Calculated properties

Within vdW-DF3-opt2, forsterite (Mg2SiO4) (Pnma) is found to have a volume of 10.4 Å³ per atom. Measurements on it find a volume of 10.31 Å³/atom (77 K, diffraction).
Within vdW-DF-cx, 1T-CrTe2 (P-3m1) is found to have a magnetic moment of 0.81 μB per atom. In the lab, it shows a saturation moment per atom of 0.5667 μB.
titanium aluminum carbide 312 MAX phase was studied in rVV10, where its formation energy equals -0.73 eV per atom.
Pr3Ga3Ge2O10S3 (P-62c, no. 190) was studied in MS2, where its lattice constant a equals 10.089 Å and its lattice constant c equals 7.381 Å.
Within LAK, Li2ZnSnSe4 (Pc) is found to have a formation energy of -0.95 eV per atom.
Fe4O5 (Cmcm, no. 63) was studied in B3LYP, where its calculated band gap equals 0.00 eV.
Within QSGW, tetragonal TlInSe2 (I4/mcm) (on the r2SCAN+rVV10 structure) is found to have a calculated band gap of 1.90 eV. Measurements on it find a band gap of 1.1 eV.
lanthanum hexaboride (Pm-3m, no. 221) was studied in SCAN, where its elastic constant C33 equals 497 GPa, its elastic constant C44 equals 94.3 GPa and its elastic constant C66 equals 94.3 GPa. When it is measured, the C44 is 90.1 GPa (single crystal, 300 K, sound velocity).
BaNd2ZnO5 (I4/mcm, no. 140) was studied in B3LYP, where its volume equals 15.2 Å³ per atom. In experiments on BaNd2ZnO5 (I4/mcm), the volume is 14.72 Å³/atom (diffraction).
mercuric fluoride (Fm-3m, no. 225) was studied in MS2, where its formation energy equals -1.35 eV per atom. Measurements on it find a formation enthalpy of -422.58 kJ/mol, or -1.4599 eV/atom (298 K).
orthorhombic lead bromide was studied in rVV10, where its calculated band gap equals 2.90 eV. Measurements on PbBr2 (Pnma) find a band gap of 4.1 eV (8 K, two-photon excitation spectroscopy).
Within B3LYP, copper(II) metaarsenite (P4_2/mbc, no. 135) is found to have a volume of 17.0 Å³ per atom. As measured, CuAs2O4 (P42/mbc) has a volume of 14.65 Å³/atom (diffraction).
Within vdW-DF-cx, rock-salt rubidium iodide is found to have a bulk modulus of 10 GPa. When it is measured, the bulk modulus is 10.6 GPa (rocksalt, 293 K).
B2 zirconium cobalt was studied in DFT-PBE, where its volume equals 16.3 Å³ per atom. When ZrCo (Pm-3m) is measured, the volume is 16.09 Å³/atom (diffraction).
langasite-type CTGS was studied in DFT-r2SCAN, where its volume equals 12.3 Å³ per atom. Experimentally, Ca3Ga3TaSi2O14 (P321) has a volume of 12.34 Å³/atom (293 K, diffraction).
NaCl-type potassium hydride was studied in PBE0, where its calculated least direct gap equals 5.21 eV.
Fe2Mo3O8 (P63mc) was studied in BLYP (remark: in its own antiferromagnetic order), where its magnetic moment equals 0.00 μB per atom.
Within HSEsol, ferroelectric tin thiohypodiphosphate is found to have a lattice constant a of 6.482 Å, a lattice constant b of 7.498 Å, a lattice constant c of 11.402 Å and a cell angle β of 124.02 degrees. Measurements on Sn2P2S6 (Pc) find a = 6.523 Å (293 K, X-ray powder diffraction, on the paper's own axes).
D022 TiAl3 (I4/mmm) was studied in r²SCAN-L, where its formation energy equals -0.42 eV per atom. Experimentally, it has a formation enthalpy of -34 kcal/mol.
η-Ti4Ni2O was studied in HSEsol, where its bulk modulus equals 199 GPa.
ytterbium titanate (Fd-3m, no. 227) was studied in RPBE, where its elastic constant C33 equals 289 GPa, its elastic constant C44 equals 78.0 GPa and its elastic constant C66 equals 78.0 GPa.
Cs2W3O9(TeO3) (P6_3, no. 173) was studied in DFT-r2SCAN, where its formation energy equals -2.19 eV per atom.
rock-salt calcium oxide (Fm-3m, no. 225) was studied in revPBE+D3 (remark: of the electrons alone, at long wavelengths), where its refractive index equals 1.94 and its birefringence equals 0.000. Measurements on it find a refractive index of 1.84 (lime, cubic, at 589 nm).
barium magnesium fluoride (Cmc2_1, no. 36) was studied in BEEF-vdW, where its elastic constant C33 equals 91.7 GPa, its elastic constant C44 equals 16.8 GPa and its elastic constant C66 equals 27.4 GPa.